Calculations on omega-phase titanium with PBEsol yield a longitudinal wave velocity of the polycrystalline aggregate of 6.512 km/s, a transverse sound velocity vt of the polycrystalline aggregate of 3.628 km/s and an elastic Debye temperature θD of 472.7 K. Measurements on Ti (P63/mmc) find a longitudinal speed of sound of 6260 m/s (293 K) and a transverse speed of sound of 3.12 km/s (at room temperature). Measurements on Ti (hcp, P63/mmc) find a Debye temperature of 420 K (determined near 4 K).

With PBEsol, we obtain for LiGaS₂ (lithium gallium disulfide) (Cm) a ρ of 2.926 g/cm^3 and a mean distance to the closest neighbouring atom of 2.262 Å. In experiments on LiGaS2 (Pna21), the density is 2.94 g/cm³ (calculated X-ray density).

With rev-vdW-DF2, we obtain for TiSi₂C₂Sn (P3m1) a ρ of 4.759 g/cm^3, a mean distance to the closest neighbouring atom of 2.075 Å, a lattice parameter a of 3.105 Å, a unit cell dimension c of 10.31 Å and a mean radius of the first coordination shell around the titanium site of 2.677 Å.

Calculations on rutile SnO2 (P42/mnm) with PBE+D2 (remark: doubtful: it includes the strain energy of another functional's geometry) yield a ΔHf of -1.8 eV/atom. Measurements on it find a formation enthalpy of -580.7 kJ/mol (tetragonal, 298 K).

Calculations on AlGaS₃ (Cc) (biaxially strained by +1.5% in the (001) plane) with r2SCAN yield a V/N of 22 A^3/atom.

With PBEsol, we obtain for perovskite AlTi₃C a DOS near EF (about ±0.2 eV) of 0.577 states/eV per atom.

Calculations on ZrN (zirconium(III) nitride) (P6̄m2) with PBE yield a density of states at the Fermi level of 0.917 states/eV per atom and an average Fermi velocity of 2.805 10⁵ m/s.

With HSE06@PBE, we obtain for Na3LiNb4O12 (C2) (+0.75% biaxial strain in the (001) plane) a calculated Eg (direct) of 5.852 eV.

With revPBE, we obtain for SnSi₂Ge₃ (Cm) (Imm2 configuration) a calculated energy gap of 0.2 eV.

Calculations on Ga2TeSe (R3m) with GW (G0W0 from PBE) yield a calculated Eg (direct) of 0.821 eV. In experiments on GaTe0.5Se0.5 (alloy, monoclinic, C2/m), the band gap is 1.8 eV (nanostructure, photoluminescence).

With optB88-vdW, we obtain for Heusler Ni₂MnGe (uniaxial strain ∥ [001]: +3%, transverse dimensions constant) a net spin moment of 0.9 μ_B/atom.

With HSE06@PBE, we obtain for HgZnCd₄Te₆ (Pm) a calculated Eg (direct) of 1.136 eV.

Calculations on GaBNAs (P6̄m2) with r2SCAN+rVV10 yield a V/N of 17 A^3/atom.

Calculations on Ti₆HfN₇ (C2/m) with SevenNet-0 (machine-learned potential) yield a V/N of 10 A^3/atom.

With PET-OMat-S (machine-learned potential), we obtain for VTi₂HfO₈ (Cmmm) a frequency of the lowest Γ-point optical mode (negative values denote imaginary frequencies) of -116.4 cm⁻¹.

With PBE+D3(BJ), we obtain for ordered WSe₁.₅Te₀.₅ (Imm2) (biaxially strained by -2.4% in the (010) plane) (remark: doubtful) an electron effective mass of 0.40 m₀.

Calculations on AlNb₃C₂ (P6₃/mmc) with MACE-MPA-0 (machine-learned potential) yield a V/N of 14 A^3/atom.

Calculations on LiBaP (P-62m) (+1.6% biaxial strain in the (0001) plane) with HSE06 yield a calculated Eg (direct) of 1.365 eV.

Calculations on AuSi₂N₃ (Cmc2₁) with PBEsol yield an electron effective mass of 1.27 m₀.

With PBE, we obtain for Pb₂ZrTiO₆ (lead zirconate titanate 50/50) (P4mm) an εs of 79. As measured, PbZr0.5Ti0.5O3 (tetragonal perovskite, mainly c-axis oriented, slight rhombohedral content, P4mm) has a static permittivity of 250 (film, along c, 300 K, LCR meter).

With rVV10, we obtain for AlGaPSb (P3m1) (remark: without LO-TO splitting) a maximum zone-center phonon frequency (no LO-TO splitting) of 400 cm⁻¹.

With GFN1-xTB (tight binding), we obtain for 4H-SiC (P63mc) (+2.4% biaxial strain in the (0001) plane) an E(ε) − E(0) of 19.08 meV atom⁻¹ and an average of the two in-plane principal stresses (tension taken as positive) of 10.83 GPa.

Calculations on CoNi3Si8 (Pm-3m) (+0.8% biaxial strain in the (110) plane) with SevenNet-0 (machine-learned potential) yield an E(ε) − E(0) of 0.645 meV atom⁻¹ and an average of the two in-plane principal stresses (tension taken as positive) of 1.013 GPa.

With HSE06, we obtain for GaScY₂Ba₄Se₁₀ (Cm) a calculated Eg (direct) of 2.009 eV.

With MACE-MPA-0 (machine-learned potential), we obtain for Co₃Fe₃Si₂ (R3m) (biaxially strained by -0.5% in the (0001) plane) a V/N of 11 A^3/atom.

With r2SCAN, we obtain for pyrite-type NiAs2 (Pa-3) (remark: without LO-TO splitting) a maximum zone-center phonon frequency (no LO-TO splitting) of 275 cm⁻¹.

Calculations on fluorite-type chromium(II) hydride with PBE (remark: not the ground state) yield a V/N of 6 A^3/atom.

With PBE, we obtain for Cu2O (Pn-3m) a V/N of 13 A^3/atom. When Cu2O (Pn-3m) is measured, the volume is 12.96 Å³/atom (diffraction).

With LDA, we obtain for FeSc₂Hf (P4/mmm) a DOS near EF (about ±0.2 eV) of 1.025 states/eV per atom and an average Fermi velocity of 2.638 10⁵ m/s.

Calculations on ordered Sn₀.₅Si₀.₅O₂ (Cmmm) with PBEsol+U yield an electron effective mass of 0.25 m₀.

With PW91, we obtain for B4 zinc monoxide (biaxially strained by +0.75% in the (0001) plane) a V/N of 12 A^3/atom. Experiment gives unstrained ZnO (P63mc) a volume of 11.90 Å³/atom (298 K, diffraction).

With r2SCAN, we obtain for SnSi5C3Ge3 (P3m1) a DOS near EF (about ±0.4 eV) of 0.096 states/eV per atom.